- beta-ZrNCl: vdW-DF-cx cell volume per atom 17.3 Å³/atom [experiment: volume = 17.29 Å³/atom (diffraction)]
- α-cristobalite SiO2 (P41212): SevenNet-l3i5 (machine-learned potential) cell volume per atom 15.4 Å³/atom [experiment: volume = 14.40 Å³/atom (338 K, diffraction)]
- NiAs-type BiNi (P63/mmc): DFT-PBEsol cell volume per atom 18.9 Å³/atom
- fluorite CdF2: DFT-r2SCAN cell volume per atom 13.0 Å³/atom [experiment: volume = 13.03 Å³/atom (diffraction)]
- Ga3P2N (Cmc2_1, No. 36): DFT-r2SCAN cell volume per atom 16.8 Å³/atom
- HfZrSiGe (Pmn2_1, No. 31): PET-MAD-S 1.6 (machine-learned potential) cell volume per atom 17.9 Å³/atom
- Si4Sn3Ge (P-43m, No. 215): DFT-r2SCAN cell volume per atom 25.7 Å³/atom
- yttrium gallium aluminum oxide (YGaAl2O6) (R3, No. 146): DFT-r2SCAN cell volume per atom 10.0 Å³/atom